DFT results

- monoclinic Zn₃₁SnO₁₆Se₁₆ [C2], (111̄) surface plane: r2SCAN specific surface energy 0.5 J m⁻²
- monoclinic silicon(IV) selenide [P2₁/c], bismuth substitutional on selenium: r²SCAN+rVV10, against HSE06's band edges donor depth below E_c 2.15 eV, acceptor level above the VBM 2.19 eV, distance of the deepest charge transition level from the closer band edge 1.09 eV, defect emission peak energy 1.98 eV, classical capture barrier height in the configuration coordinate diagram 4.82 eV
- Hf2Ni3Si4 [Cmce], (101) surface, no spin: r2SCAN specific surface energy 1.8 J m⁻²
- trigonal rubidium hexafluorohafnate(IV) [P3̄m1]: r2SCAN volume per atom 17 A^3/atom; vs measured: volume = 17.43 Å³/atom (diffraction)
- monoclinic K₃GeTe₃ [C2/c]: r²SCAN+rVV10 net magnetization 0.0 μB/atom
- Zn2SiO4 [Pbca]: r²SCAN (on a learned potential's structures, which DFT didn't relax again where its forces were small, with any size correction from that potential's own relaxations) hydrogen interstitial migration energy along the most favorable pathway 0.816 eV
- triclinic Rb₁₆Li₈Al₈H₄₇Cl [P1]: r²SCANh computed band gap with SOC 3.70 eV, mass per unit volume 2.41 g/cm3, energy above the lowest-energy combination of other phases 10 meV atom⁻¹
- CaAl5 [P6/mmm]: r2SCAN RMS Fermi velocity v_F,rms 9.40 10⁵ m/s, plasma energy along the a direction 6.03 eV, b-axis plasma energy ħω_p 6.03 eV, ω_p,c 7.59 eV
- ZrIrSn [P-62m]: r2SCAN spin polarization of the current (negative for minority spin) 0.00 %, minimum directional plasma frequency 0.81 eV, intraband plasma frequency maximised over crystal directions 4.75 eV, product of bulk resistivity and electron mean free path 39.9 10⁻¹⁶ Ω m², resistivity × electron MFP, best axis 14.3 10⁻¹⁶ Ω m², ρ × λ (worst-case axis) 381.8 10⁻¹⁶ Ω m²
- monoclinic Pb₂Ti₃O₈ [C2/m], aluminum substitutional on titanium: derived from HSE06, and from the study of a defect (r²SCAN+rVV10, against HSE06's band edges) ΔE between dopant acceptor level E_A and nearest band edge 0.33 eV
- PbMg17Zn18Se18S18 [P3m1], (11-20) surface: r2SCAN specific surface energy 0.5 J m⁻²
- trigonal CoNiSb₂ [P3̄m1], (022̄1) surface plane: r2SCAN specific surface energy 1.0 J m⁻²